First-principles data

Q: What does SCAN give for TiMoCo₆ in P6̄m2 (-3% biaxial (0001) strain at constant perpendicular cell length)?
A: The near-Fermi-level density of states (DOS, window half-width ≈ 0.2 eV) is 0.676 states/eV per atom.

Task: estimate the DFT (r2SCAN) result for calcium carbonate in R32.
Answer: mean atomic volume 12.5 Å³/atom
In the lab, CaCO3 (R-3c) shows a volume of 12.25 Å³/atom (diffraction).

Q: What does DFT (LDA) give for PuFe2Si2 in I4/mmm (remark: not the ground state)?
A: The enthalpy of formation is -0.62 eV atom⁻¹.

Q: What does PET-MAD-S 1.6 (machine-learned potential) give for Nb₅Cd in Cmmm?
A: The enthalpy of formation is 0.12 eV atom⁻¹.

Task: estimate the MACE-MPA-0+D3(BJ) (machine-learned potential) result for KTlC₂O₆ in R3̄.
Answer: modulus of rigidity (Hill average) 18.86 GPa, E_VRH 49.91 GPa, single-crystal elastic constant C11 92.57 GPa, single-crystal elastic constant C12 39.94 GPa, single-crystal elastic constant C13 33.84 GPa and single-crystal elastic constant C33 48.62 GPa

Q: What does DFT (r2SCAN) give for MnAg₁₀ in C2/m (lattice fixed to that of MnPd₁₀)?
A: The near-Fermi-level density of states (DOS, window half-width ≈ 0.4 eV) is 0.258 states/eV per atom, the near-EF spin polarization is -10.58 % and the maximum local spin moment is 4.059 μB.

Q: What does hybrid DFT (HSE06) give for Sr2NiAuAl4 in Amm2 (-3% biaxial strain in the (001) plane)?
A: The near-Fermi-level density of states (DOS, window half-width ≈ 0.2 eV) is 0.360 states/eV per atom.

Q: What does HSE06+D3(BJ) give for C₁₈H₁₀Cl₂O₂Se₂ in P1̄?
A: The computed minimum direct energy gap is 1.842 eV.

Q: What does MACE-MPA-0 (machine-learned potential) give for Ba₃ZnO₄ in Amm2?
A: The mean atomic volume is 23.5 Å³/atom.

Task: estimate the hybrid DFT (HSE06) result for KNaMnCl₆ in P312 (remark: doubtful).
Answer: effective mass of electrons 3.19 m0

Q: What does PET-OMAD-S+D3(BJ) (machine-learned potential) give for ordered Sr₁.₅Ca₁.₅As₂N in P6̄2m?
A: The bulk modulus K is 55 GPa.

Task: estimate the HISS result for mercury(II) telluride in P6₃/mmc (external pressure of 2 GPa) (remark: doubtful: it relaxed to a cell whose proportions differ from the given one's by over 8%).
Answer: near-Fermi-level density of states (DOS, window half-width ≈ 0.2 eV) 0.147 states/eV per atom

Q: What does r2SCAN+rVV10 give for WNi2 in I4/mmm?
A: The near-Fermi-level density of states (DOS, window half-width ≈ 0.2 eV) is 0.522 states/eV per atom and the average Fermi velocity is 1.913 10⁵ m/s.

Q: What does DFT (PBEsol) give for Mg3S2Se in Cc?
A: The mean atomic volume is 23.7 Å³/atom.

Q: What does DFT (r2SCAN) give for α-niobium(IV) oxide in I4₁/a?
A: The effective mass of electrons is 4.84 m0.
In experiments on NbO2 (I41/a), the electron mass is 13 m_e.

Q: What does rev-vdW-DF2 give for ordered In₀.₆₂₅Ga₀.₃₇₅Te in P3m1?
A: The enthalpy of formation is -0.29 eV atom⁻¹.